First-principles data

crystal; symmetry; system; method; remark; result; experiment
orthorhombic Cd₄Zn₂SeTe₅; Pmm2; biaxially strained by +1.6% in the (010) plane; r²SCAN; -; volume 32.4 Å³/atom; -
rhombohedral Al₂YLaO₆; R32; +2.4% uniaxial deformation along [0001]; PBEsol; -; volume 10.7 Å³/atom; -
bcc Mo; -; -; optB86b-vdW; -; volume 15.5 Å³/atom; volume 15.57 Å³/atom (diffraction)
tetragonal ZrOS; P4/nmm; -3% uniaxial strain along [110]; LDA; without LO-TO splitting; top optical phonon 630 cm-1; -
tetragonal Cu₃SbSe₄; I4̄2m; biaxially strained by +3% in the (001) plane; PET-OMAD-S (machine-learned potential); -; volume 22.4 Å³/atom; unstrained Cu3SbSe4 (I-42m): volume 22.59 Å³/atom (diffraction)
SnBiSbTe4; -; sheet; PBE; -; "lattice constant a 4.410 Å; mean distance to the nearest neighbour 3.103 Å; height between the outermost atoms 11.22 Å"; -
orthorhombic AlTaB₄; Pmmm; -; PBE; -; bulk modulus 244 GPa; -
rhombohedral ordered YSc₀.₅Ga₀.₅N₂; R3̄m; -; mBJ; -; mean electron mass 0.42 m_e; -